Calculated properties

crystal, symmetry, case, method, remark, result, experimental value
Ni2Pd, P-3m1, "ε_[0001] = +2%, uniaxial", MEAM (force field), -, strain energy 3.749 meV per atom; σ_uniaxial (tensile > 0) 4.791 GPa, -
NiAs-type CrSe, P63/mmc, +5.4% shear strain between [1-100] and [0001], LAK, not the ground state, mean density of states in a window of roughly ±0.2 eV centred on EF 0.364 states/eV per atom; DOS spin polarization near EF 96.29 %; highest spin magnetic moment among all atomic sites 3.788 μ_B, "unstrained CrSe (P63/mmc): ordered moment = 2.9 μB (powder, for Cr, in the basal plane, neutron diffraction)"
chromium(III) oxychloride, -, two-dimensional structure, HSE06, -, EA 4.23 eV, -
Zn5MgO6, Cm, (001) in-plane biaxial strain of -2.4%, PBE, -, length of lattice vector a 16.65 Å; b 3.215 Å; c-axis length 5.397 Å; D_calc 5.140 g/cm³; average nearest-neighbor distance 1.979 Å; min. Zn–1NN distance 1.982 Å, -
Ni3FeGd2, P63/mmc, -, PBE+U, -, length of lattice vector a 5.214 Å; c-axis length 8.220 Å, -
Ga2InB3N6, P3m1, at 3 GPa, PBE, -, (V − V0)/V0 -1.442 %, -
Hf2N2O, I4/mmm, at 4.5 GPa, HSE06@PBE, -, calculated Eg^dir 3.518 eV, -
Fe4NiCdO8, R3m, at the lattice parameters of MgNiFe4O8, LAK, -, total magnetic moment per atom 1.57 μ_B/atom, -
Co3Ta3Ge2Si, P-6, -, revTPSS, doubtful: it includes the strain energy of another functional's geometry, formation enthalpy -0.52 eV/atom, -
bismuth telluride, -, "two-dimensional structure, ε_biax = -0.5% in plane", PBEsol, -, IP 5.38 eV, -
KAs4O6I, P6/mmm, -, PBEsol, without LO-TO splitting, maximum zone-center phonon frequency (no LO-TO splitting) 760 cm^-1, -
NbO2, C2/m, +2.4% biaxial strain in the (100) plane, r2SCAN, -, volume per atom 13.8 Å³/atom, unstrained NbO2 (I41/a): volume = 11.71 Å³/atom (diffraction)
CdMnTe2, R3m, spins antiparallel between neighbouring (10-10) planes, PBEsol, -, D_calc 5.532 g/cm³; average nearest-neighbor distance 2.703 Å, -
Ge2ZrSiO6, Amm2, -, MACE-MPA-0 (machine-learned potential), -, volume per atom 13.4 Å³/atom, -
NaAsSeTe, P3m1, -, revTPSS, -, calculated VBM–CBM gap 0.64 eV, -
Mo4WZrN6, P3m1, at 2 GPa, PET-OMat-S (machine-learned potential), -, volume per atom 10.4 Å³/atom, -
Ti2CaBaO6, P4/mmm, (110) in-plane biaxial strain of +1.5%, rigid-ion Morse (force field), -, strain energy 5.786 meV per atom; mean in-plane stress σ∥ (positive = tensile) 4.986 GPa, -
AlScN2, P3m1, -, HSE03, -, calculated Eg^dir 4.153 eV, -
rutile tin dioxide, P42/mnm, (110) in-plane biaxial strain of +1.5%, rigid-ion Morse (force field), -, volume per atom 12.2 Å³/atom, unstrained SnO2 (P42/mnm): volume = 11.91 Å³/atom (diffraction)
PtCoFe2, Cmmm, -, MACE-MPA-0 (machine-learned potential), -, bulk modulus B 208 GPa, -
Al2AsSb, R3m, "ε_[11-20] = -2%, uniaxial", r2SCAN, -, strain energy 3.328 meV per atom; σ_uniaxial (tensile > 0) -2.051 GPa, -
Sn3Se5S, -, "two-dimensional structure, ε_biax = +2% in plane", LDA, -, EA 5.65 eV, -
ScIn2Cu3O6, P-3m1, -, PBEsol, -, bulk modulus B 139 GPa, -
SnGeTe2, R3m, (0001) in-plane biaxial strain of +1%, PBEsol, -, length of lattice vector a 4.338 Å; c-axis length 42.57 Å; D_calc 6.412 g/cm³; average nearest-neighbor distance 2.966 Å; min. Te–1NN distance 2.899 Å; first-shell Te bond distance (max.) 3.255 Å, -